When W7O6F30 (space group No. 148) is calculated with HSE06, the computed minimum direct band gap is 4.617 eV.

When Bi2CdK2Rb2 (space group No. 166) is calculated with B3PW91, the computed minimum direct band gap is 1.386 eV.

When PbMg4S3Se2 (space group I4mm) (on the lattice of PbCd4S3Se2) is calculated with r2SCAN, the computed minimum direct band gap is 1.592 eV.

We ran HISS on La2OS2 (space group No. 129) and found that its computed minimum direct band gap is 1.049 eV and its harmonic mean of the directional hole effective masses is 1.147 mₑ.

We ran evGW0@PBEsol on Sn2TiO6 (space group No. 162) (lattice parameters set to ZrSn2O6 values) and found that its computed minimum direct band gap is 3.898 eV.

We ran HSE06 on NiK2H4 (space group No. 139) and found that its computed minimum direct band gap is 3.149 eV.

We ran HSE06 on Au3PS4 (space group I-42m) and found that its computed minimum direct band gap is 0.984 eV.

We ran HSE06 on a two-dimensional (2D) nanosheet of CeNI and found that its computed minimum direct band gap is 2.380 eV.

When SnPbSb2O8 (space group No. 12) is calculated with QSGW, the computed minimum direct band gap is 4.409 eV.

We ran HSE06 on monoclinic TaBiBa2O6 (under uniaxial strain of -1.5% in the [010] direction) and found that its computed minimum direct band gap is 3.482 eV, its strain-induced change in total energy is 1.954 meV atom⁻¹ and its uniaxial stress (tension positive) is -2.454 GPa. Experimentally, TaBiBa2O6 (R-3) has a band gap of 3.2 eV (film, 40 nm, optical absorption).

We ran PBEsol on In2Al5P5Sb2 (space group R3m) (+3% uniaxial strain along [11-20], other dimensions held) (remark: doubtful: the gap is so narrow that the bands may be crossed or inverted) and found that its computed minimum direct band gap is 0.195 eV.

When HfZrMo4O16 (space group C2) (at 20 GPa) is calculated with B3PW91, the computed minimum direct band gap is 4.617 eV.

We ran PBEsol on GeSi2 (space group No. 156) and found that its computed minimum direct band gap is 0.991 eV.

We ran r2SCAN on BaCuPSe4 (space group I-4) and found that its computed minimum direct band gap is 1.594 eV.

When SnClI (space group No. 62) is calculated with DD-RSH-CAM, the computed minimum direct band gap is 3.393 eV.

When MgGeN2 (space group No. 166) (under uniaxial strain of +0.5% in the [1-100] direction) is calculated with DD-r2SCANH, the computed minimum direct band gap is 4.894 eV. As measured, MgGeN2 (Pna21) has a band gap of 4.28 eV (film, optical transmittance).